Computed values

Formula, Symmetry, Case, observed, Functional, Mean atomic volume [A^3/atom]
W2Re2SSe7, Pm, +2.4% uniaxial strain along [100], -, rVV10, 21.2
SnSi5Ge5C, Pm, +1% uniaxial strain along [100], -, GFN1-xTB (tight binding), 21.3
tetragonal Pb2HfTiO6, P4/mmm, starting symmetry: Pmmm, -, DFT-r2SCAN, 13.1
orthorhombic ordered Sn0.5Ge0.5O2, Cmmm, under uniaxial strain of +0.75% in the [010] direction, -, PET-MAD-S 1.6 (machine-learned potential), 10.7
CaFe2ZrO6, R32, -, -, rigid-ion Morse (force field), 10.9
tetragonal Te3SeO12, P4/m, 2.5 GPa, -, MACE-MPA-0 (machine-learned potential), 12.7
hexagonal ordered K0.5Li0.5Te, P6_3/mmc, 1.5 GPa, -, PW91, 33.3
trigonal Ag5SnPbO6, P312, under uniaxial strain of -1.5% in the [11-20] direction, -, MACE-MPA-0 (machine-learned potential), 15.1
tetragonal silver antimony selenide, P4/mmm, -, -, DFT (LDA), 22.7
cubic double perovskite Ba2BiSbO6, -, under uniaxial strain of +2% in the [111] direction, unstrained Ba2BiSbO6 (Fm-3m): volume 15.79 Å³/atom (diffraction), DFT-PBE, 16.4
α-GaAsO4, P3121, +2% biaxial strain in the (0001) plane, "unstrained GaAsO4 (P3121): volume 13.63 Å³/atom (293 K, diffraction)", SevenNet-l3i5 (machine-learned potential), 15.0
cubic VMn2Sn, Fm-3m, -, -, MACE-MPA-0 (machine-learned potential), 14.0
cubic Ta3SiC4, P-43m, under uniaxial strain of +2% in the [001] direction, -, CHGNet 0.3.0 (machine-learned potential), 13.3
monoclinic ordered TiSi0.75Ge0.25, P2/m, -, -, DFT-PBEsol, 14.6
MgZn3O4, Cm, +3% biaxial strain in the (001) plane, -, rigid-ion Morse (force field), 12.0
monoclinic Si2CO6, C2, under uniaxial strain of +1.2% in the [010] direction, -, MACE-MPA-0 (machine-learned potential), 10.8
rhombohedral ordered In0.8Al0.2P, R3m, -, -, DFT-PBEsol, 24.3
NbTi5O12, C2/m, -2.4% biaxial strain in the (001) plane, -, GFN1-xTB (tight binding), 9.1
orthorhombic ordered Ba0.5Ca0.5Al4, Cmmm, -, -, MACE-MPA-0 (machine-learned potential), 22.4
ferroelectric lithium tantalate, -, starting from the R3c structure, "volume 10.57 Å³/atom (293 K, diffraction)", DFT-PBE, 10.8
hexagonal TiMoTe4, P-6m2, biaxially strained by -1.2% in the (0001) plane, -, rVV10, 27.2
β-erbium disilicate, -, -, Er2Si2O7 (P21/c): volume 12.69 Å³/atom (diffraction), CHGNet 0.3.0 (machine-learned potential), 13.1
monoclinic Sc5AlN6, C2/m, under uniaxial strain of +2.25% in the [100] direction, -, DFT-r2SCAN, 11.1
Ca2WN2, C2/m, +1.5% biaxial strain in the (100) plane, -, SevenNet-0 (machine-learned potential), 17.1
rutile tin dioxide, P4_2/mnm, biaxially strained by +1.2% in the (110) plane, unstrained SnO2 (P42/mnm): volume 11.92 Å³/atom (diffraction), LAK, 12.5
orthorhombic GdPt2AgZn2, Imm2, biaxially strained by -2.4% in the (001) plane, -, DFT-PBE, 17.2
B5N2As3, Imm2, at 4 GPa, -, DFT-PBE, 10.1
tetragonal Li2CaI4, P-42m, -, -, DFT-PBEsol, 38.9
hexagonal CaPtBi, P-6m2, 2 GPa, -, DFT-PBEsol, 22.8
trigonal WTiSSe3, P3m1, biaxially strained by -3% in the (0001) plane, -, GFN1-xTB (tight binding), 17.4
NiSi2, Fm-3m, -2.25% uniaxial strain along [110], unstrained NiSi2 (Fm-3m): volume 13.17 Å³/atom (diffraction), MACE-MPA-0 (machine-learned potential), 13.4
AgSbBr4, P2/m, at 1 GPa, -, PET-OMat-S (machine-learned potential), 31.3